Simulation summary

Formula & Symmetry & experiment & Theory & Mean atomic volume [Å^3/atom] \\
\hline
Ca4(O2)F6 & Cmmm & - & r²SCAN+rVV10 & 13.1 \\
AgPa3N4S2 & R3m & - & HSE06 & 17.0 \\
K2Ti4O9 (potassium tetratitanate) & C2/m & - & r²SCAN+U & 13.1 \\
NH4Zn4RhZr3F24 & P1 & - & r²SCAN+rVV10 & 12.9 \\
KVCl6 & R-3 & - & r²SCAN+rVV10 & 24.1 \\
CuZnVO4 & R-3 & - & r²SCAN+U & 13.4 \\
CsCl-type YRh & - & volume = 19.77 Å³/atom (diffraction) & r2SCAN & 20.0 \\
Cd2SnSiAs4 & I-4 & - & r²SCAN+rVV10 & 25.8 \\
Hf4SnGe3Te4 & P-42m & - & r2SCAN & 24.2 \\
LiTl2IrO6 & P21/c & - & r2SCAN & 11.9 \\
Ni2Be2P & P-3m1 & - & r2SCAN & 10.6 \\
CsCuPTe2Se & P21/c & - & r2SCAN & 32.5 \\
BaCdZnAs2 & Pnma & - & HSE06+D3 & 23.9 \\
cubic scandium oxide & Ia-3 & volume = 11.96 Å³/atom (diffraction) & r2SCAN & 11.9 \\
MgSnTe2 & P4/mmm & - & r²SCAN+rVV10 & 29.1 \\
Ti2NbTe6 & P-31m & - & r²SCAN+rVV10 & 27.4 \\
Ti3TaN4 & I4/mmm & - & r2SCAN & 9.8 \\
KNi4O8 & I4/m & - & r²SCAN+U & 9.9 \\
NbSbO5 & Imma & - & HSE06 & 13.5 \\
TiCo4Be3 & Im-3m & - & r2SCAN & 9.6 \\
Ba2ZnBi2 & Ibam & volume = 36.96 Å³/atom (200 K, diffraction) & r²SCAN+rVV10 & 37.2 \\
CsTiBO4 & F-43m & - & r2SCAN & 15.7 \\
CuO (cupric oxide) & C2/c & CuO (Cc): volume = 10.19 Å³/atom (diffraction) & r²SCAN+U & 10.6 \\
NaInSb3As & Pnma & - & r2SCAN & 30.9 \\